Ru, biaxially strained by -1.6% in the (0001) plane by GGA-PBEsol -> atomic volume 13.0 Å3/atom; vs observed: unstrained Ru (P63/mmc): volume 13.55 Å³/atom (diffraction)
Cs2O (space group R-3m) by HSE06+D3(BJ) -> calculated lowest direct band-gap energy E_dir 2.671 eV
MgLu2HfO6 (space group R3) by HSE -> calculated Eg 6.37 eV
Rh2NiCuAl4 (space group Amm2), at 20 GPa by r²SCAN+rVV10+SOC -> calculated Eg 0.00 eV